{"compound": "barium titanium selenide", "space_group": "P3m1", "method": "DFT-LDA", "theoretical smallest direct gap [eV]": 0.588, "experiment": "BaTiSe3 (P31c): band gap = 0.2 eV (lowest absorption edge in polarised infrared transmission)"}
{"compound": "Ca2MgS3", "space_group": "P-3m1", "system": "(11-20) slab, slab thickness = 9.7 Å", "method": "HSE06 hybrid DFT", "theoretical smallest direct gap [eV]": 3.032}
{"compound": "TeP2O6F2", "space_group": "P-3", "system": "two-dimensional crystal, 1-layer", "method": "HSE06+D3", "theoretical smallest direct gap [eV]": 5.362}
{"compound": "Sn3TeSe8", "space_group": "R-3m", "system": "two-dimensional crystal, 1-layer", "method": "HSE06+D3(BJ)", "theoretical smallest direct gap [eV]": 1.553}
{"compound": "K2UO4", "space_group": "I4/mmm", "method": "HSE06 hybrid DFT", "theoretical smallest direct gap [eV]": 4.139}
{"compound": "Ca2AlNbO6", "space_group": "P21/c", "system": "(010) surface, 10.8 Å film", "method": "HISS", "theoretical smallest direct gap [eV]": 5.181}
{"compound": "scheelite-type LiBiF4", "method": "HSE06 hybrid DFT", "theoretical smallest direct gap [eV]": 6.541}
{"compound": "MgZn2SSe2", "space_group": "P3m1", "system": "(11-20) slab, slab thickness = 6.0 Å", "method": "r2SCAN meta-GGA", "theoretical smallest direct gap [eV]": 2.827}
{"compound": "uranyl metaborate", "space_group": "C2", "method": "r²SCAN+D3(BJ)", "theoretical smallest direct gap [eV]": 2.782}
{"compound": "In3Ga2P4Sb", "space_group": "R3m", "system": "(11-20) slab, slab thickness = 8.2 Å", "method": "r2SCAN meta-GGA", "theoretical smallest direct gap [eV]": 1.547}
{"compound": "KLiCu2Cl4", "space_group": "I222", "method": "GGA-PBEsol", "theoretical smallest direct gap [eV]": 3.013}
{"compound": "B5N4P", "space_group": "I-4", "method": "HSEsol", "theoretical smallest direct gap [eV]": 4.768}